Computed values

[RPA] intermetallic YAl2 (Fd-3m, #227), geometry optimized with r2SCAN: formation energy = -0.60 eV/atom [measured: formation enthalpy = -160.4 kJ/mol (Calvet calorimetry)]
[PBE+D3] orthorhombic FeSi2: volume = 12.1 Å³/atom [measured: volume = 12.54 Å³/atom (diffraction)]
[PBE+D3] calcite-type GaBO3 (R-3c, #167): formation energy = -2.16 eV/atom
[optB86b-vdW] BiTeCl (P6_3mc, #186): volume = 33.0 Å³/atom
[B3LYP] orthorhombic CrB (remark: in its own antiferromagnetic order): magnetic moment = 0.00 μB/atom
[HSE06+D3] siderite (FeCO3) (R-3c) (remark: D3 may have made this false): bulk modulus = 127 GPa [measured: bulk modulus = 117 GPa]
[vdW-DF-cx] Ba4Ge3S9Cl2 (P63): volume = 27.3 Å³/atom [measured: volume = 27.96 Å³/atom (293 K, diffraction)]
[rev-vdW-DF2] cubic Sc2O3 (Ia-3, #206): formation energy = -3.76 eV/atom [measured: formation enthalpy = -1908 kJ/mol (298 K, Kubaschewski thermochemical tables)]
[BLYP] iron bromide FeBr2 (P-3m1, #164) (remark: it relaxed far from the starting structure): magnetic moment = 1.33 μB/atom [measured: saturation moment per atom = 1.416 μB (in a saturating field, 4.2 K, magnetization above the metamagnetic transition at 3.15 T)]
[PBE+U] Fe2B2O5 (P-1, #2): formation energy = -2.21 eV/atom
[DFT-PBE] strontium bismuth oxide Sr2Bi2O5 (Pnma, #62): formation energy = -1.96 eV/atom
[vdW-DF2] intermetallic PdPb2 (I4/mcm, #140): lattice constant a = 7.321 Å, lattice constant c = 6.199 Å [measured: a = 6.849, c = 5.833 Å (CuAl2 type, X-ray diffraction)]
[DFT-PBEsol] Fe2MnGa (Fm-3m): formation energy = -0.09 eV/atom
[DFT-PBEsol] calcium aluminum oxide Ca12Al14O33 (I-4, #82): formation energy = -3.08 eV/atom [measured: Ca12Al14O33 (mayenite, I-43d): formation enthalpy = -19431 kJ/mol (298 K)]
[rVV10] WCl4 (C2/m): formation energy = -1.05 eV/atom [measured: formation enthalpy = -106 kcal/mol (298 K)]
[r2SCAN+D4] strontium indium oxide SrIn2O4 (Pnma, #62): lattice constant a = 9.823 Å, lattice constant b = 3.269 Å, lattice constant c = 11.506 Å [measured: a = 9.809, b = 3.265, c = 11.449 Å (diffraction, on the paper's own axes)]